Calculated properties

Ni₄GeSi₃ [Pm] by PET-OMat-S (machine-learned potential) -> arithmetic mean of the Voigt and Reuss shear moduli 58.47 GPa, Young's modulus (Voigt–Reuss–Hill average) 155.9 GPa, isotropic Poisson ratio (VRH) 0.333, speed of sound (longitudinal, polycrystalline) 5.993 km/s, v_t (polycrystal) 2.998 km/s, θ_D from the mean sound velocity 431.5 K
KGdSeTe [R3m], +0.75% biaxial strain in the (0001) plane by DFT-PBE -> cell parameter a 4.428 Å, unit-cell edge length c 23.82 Å, mass density 4.962 g/cc, ⟨d_NN⟩ 3.110 Å, smallest first-neighbour distance of gadolinium 2.956 Å, d_max from Gd to its first coordination shell 3.129 Å
Ga₂AlP₂Sb [P3m1] by PBE0 -> calculated smallest valence-to-conduction band gap at the same k-point 1.080 eV
GeSiCSn [Cm], at 10 GPa by PET-MAD-S 1.6 (machine-learned potential) -> V/N 16.2 Å³/atom
TiPdSi₂ [P2₁/m], +1.6% biaxial strain in the (100) plane by DFT-PBE -> calculated band gap E_g 0.00 eV
InB₂AlN₄ [P4̄m2] by DFT-PBEsol (remark: without LO-TO splitting) -> highest phonon wavenumber at q = 0 (without LO–TO splitting) 1012 1/cm
SnSe₂ [Pa3̄] by revPBE+D3(BJ) -> relative energy (octahedral 1T polymorph taken as zero) 198.9 meV per atom
Ta₃W₃C₅ [Cm] by DFT-r2SCAN -> mass density 15.35 g/cc, ⟨d_NN⟩ 2.161 Å, cell parameter a 5.346 Å, length of lattice vector b 9.239 Å, unit-cell edge length c 5.369 Å, conventional-cell β 109.7 °
La₂CoFeO₆ [P4/mmm] by vdW-DF-cx -> magnetization M 0.46 μB per atom
Co₆ZrSiGe₅ [P6mm], -3% biaxial strain in the (0001) plane by LAK -> V/N 12.6 Å³/atom
IrPdGeSi [Pm] by DFT (LDA) -> smallest first-neighbour distance of palladium 2.413 Å, d_max from Pd to its first coordination shell 2.966 Å
CoPd [P3m1], -0.75% uniaxial strain along [1-100] by DFT-PBEsol -> V/N 12.7 Å³/atom
Li₄Ni₃AlO₈ [R3̄m] by PBE+U -> largest single-site spin moment (m_max) 1.420 Bohr magnetons
HfZr2WI12 [R-3m] by DFT-HSE06 -> calculated band gap E_g 0.00 eV
BaPd₂As₂ [P4/mmm] by DFT-PBE -> density of electronic states g(E) within roughly 0.2 eV on either side of the Fermi level 0.406 states/eV per atom
4H-SiC [P6₃mc], +2.4% uniaxial strain along [1-100] by DFT-PBEsol -> V/N 10.6 Å³/atom; vs expt.: unstrained SiC (R3m): volume 10.33 Å³/atom (diffraction)
Li₂MnN₂ [P3̄m1], -0.75% uniaxial strain along [1-100] by DFT-HSE06 -> calculated band gap E_g 1.97 eV
NaMn₂InTe₄ [I4̄2m], +4.5% uniaxial strain along [110] by SevenNet-l3i5+D3(BJ) (machine-learned potential) -> V/N 33.5 Å³/atom
RuCoNi₂ [R3̄m], on the lattice of FeCoNi2 by DFT-PBEsol -> density of electronic states g(E) within roughly 0.2 eV on either side of the Fermi level 1.261 states/eV per atom, average Fermi velocity 3.024 10⁵ m/s, spin polarisation near the Fermi level -32.50 %, largest single-site spin moment (m_max) 1.587 Bohr magnetons, free-carrier plasma energy averaged over all directions 6.673 eV, ω_p (basal plane) 7.378 eV
SrHf₇ [Pmm2], +1.5% biaxial strain in the (001) plane by DFT-PBEsol -> cell parameter a 3.238 Å, length of lattice vector b 10.40 Å, unit-cell edge length c 5.598 Å, mass density 11.77 g/cc, ⟨d_NN⟩ 3.111 Å, smallest first-neighbour distance of hafnium 3.040 Å
Sn₄AsF₄Cl [Cm], at 4.5 GPa by DFT (LDA) -> V/N 17.4 Å³/atom
KScHf₂O₆ [Pmm2] by DFT-PBE -> cell parameter a 4.064 Å, length of lattice vector b 8.268 Å, unit-cell edge length c 4.178 Å, mass density 6.351 g/cc, ⟨d_NN⟩ 2.106 Å
BaLi₂SnSe₄ [I4̄2m] by DFT-PBE -> V/N 27.9 Å³/atom
ZnSiN₂ [P3m1], +0.8% uniaxial strain along [1-100] by PET-OMAD-S (machine-learned potential) -> minimum optical phonon frequency ω_min at the Γ point (imaginary modes negative) 166.7 1/cm